Computed values

formula; symmetry; case; method; remark; result; measured
tetragonal Ba2CuO2Cl2; I4/mmm; -; r2SCAN+rVV10; -; "elongation of the equilibrium shape 1; flatness of the equilibrium shape 2.61; share of the equilibrium shape on its main form of face 53 %; mean surface energy of the equilibrium shape 0.48 J/m²; formation energy of a 5 nm particle -2.335 eV per atom; sphericity of the equilibrium shape 0.80"; -
orthorhombic Sc4TeS2; Cmcm; (001) surface plane; DFT (PBEsol); -; work function 3.41 eV; -
orthorhombic ZnGa2GeN4; Pmn21; -; r2SCAN+rVV10; -; magnetic moment 0.00 μB/atom; -
rhombohedral Co4GaGe3; R3; -; DFT (r2SCAN); -; volume 12.2 Å³/atom; -
monoclinic Sr7CaRh8Te8O48; C2; -; DFT (r2SCAN); -; "density 5.40 g/cm³; energy above competing phases 11 meV/atom; cohesive energy 4.57 eV/atom"; -
trigonal SrZn2P2; P-3m1; neutral Sr vacancy (VSr); DFT (r2SCAN); -; change of the net moment by a vacancy 0.00 μB; -
orthorhombic Rb2Te3; Pnma; -; r2SCAN+rVV10; -; "density 4.60 g/cm³; energy above competing phases -22 meV/atom; cohesive energy 2.71 eV/atom"; -
monoclinic Cu3Sn4; C2/m; (40-1) surface plane; DFT (r2SCAN); -; surface energy 0.57 J/m2; -
orthorhombic Sc7SbS5; Cmcm; face: (0 0 1); r2SCAN+rVV10, with faces that a learned potential relaxed and DFT didn't; -; formation energy of a 5 nm particle, from slabs that a learned potential relaxed and DFT didn't -1.694 eV per atom; -
tetragonal BaZnAsF; P4/nmm; -; DFT (r2SCAN); -; "shear modulus 31 GPa; Young's modulus 79 GPa"; -
monoclinic Ni3ZnB2; C2/m; -; DFT (r2SCAN); -; formation energy -0.29 eV/atom; -
trigonal Li2TeCl6; P-31m; -; r2SCAN+rVV10; -; formation energy -1.34 eV/atom; -
KInSe2; I-42d; (101) surface; r2SCAN+rVV10; -; surface energy 0.43 J/m2; -
HfCoSi; Pnma; -; DFT (r2SCAN); -; "largest atomic moment 0.81 μB; magnetisation 0.22 T; size of the spin polarisation at Fermi level 16 %; lead of parallel spins over the best other order 17 meV per magnetic atom"; -
α-PbO2-type titania; -; O vacancy (VO); the study of a defect in HSE06 (with r2SCAN's lattice and size correction); -; distance of the anion vacancy's deepest level from a band edge, by HSE06 0.67 eV; -
rhombohedral Li2CuAl2; R-3m; (0001) surface plane; DFT (r2SCAN); -; work function 2.40 eV; -
cubic ordered Mg0.75Hg0.25Te; P-43m; -; G0W0@r2SCAN (with r2SCAN's spin-orbit coupling added); -; "theoretical least direct gap by G0W0 with spin-orbit coupling 2.24 eV; theoretical excess of the least direct gap over the band gap by G0W0 with spin-orbit coupling 0.00 eV"; -
tetragonal TaMo2O6; P42nm; -; r2SCAN+U; -; volume 11.8 Å³/atom; -
β-magnesium molybdate; -; -; derived from HSE06, and from the study of self-trapping (r2SCAN, with the carrier's self-interaction removed), with any spin-orbit correction; -; theoretical band gap, with any spin-orbit shift, less the depth of the self-trapped electron's level 3.16 eV; -
monoclinic SrZn2Te3; Cc; -; r2SCAN+rVV10; -; theoretical least direct gap 1.95 eV; -
monoclinic Be2Ge2AsP3; C2; -; G0W0@r2SCAN; -; "electrons' onset of fast impact ionisation by G0W0 5.9 eV; holes' onset of fast impact ionisation by G0W0 5.1 eV; lifetime of electrons 15 eV above the conduction bottom by G0W0 0.57 fs; theoretical band gap by G0W0, as the ionisation rates use it 1.69 eV"; -
monoclinic CuTaO3; C2/m; -; HSEsol; -; theoretical band gap 2.94 eV; CuTaO3 (R-3c): band gap 2.23 eV (powder, diffuse reflectance)
Cu2MgSiS4; Pmn21; -; DFT (r2SCAN); -; "shear modulus 31 GPa; Young's modulus 83 GPa"; -
monoclinic Ag2SnSe3; Cc; (021) surface plane; r2SCAN+rVV10; may be polar; surface energy 0.45 J/m2; -
tetragonal RuBe16Sn8Ge7As32; P-4; -; hybrid DFT (HSE06); -; theoretical band gap 1.12 eV; -
tetragonal spinel lithium zinc niobate; -; -; hybrid DFT (HSE06); -; formation energy -2.35 eV/atom; -
monoclinic Ag32Sn7WSe32; Cm; -; hybrid DFT (HSE06); -; theoretical band gap 0.38 eV; -
tetragonal Sc2NpO6; P42/mnm; -; DFT (r2SCAN); -; share of the equilibrium shape on {001} 1.3 %; -
hexagonal MnRu3; P63/mmc; (20-21) surface plane; DFT (r2SCAN); -; surface energy 2.67 J/m2; -
trigonal InCrTeO6; P-31c; -; r2SCAN+U+rVV10; -; magnetic moment 0.00 μB/atom; -
orthorhombic Mn3Zn5; Cmmm; -; DFT (r2SCAN); the magnetic order is undecided; magnetic moment 0.46 μB/atom; -
trigonal V2Mn4Al3; P-3m1; -; DFT (r2SCAN); -; formation energy -0.34 eV/atom; -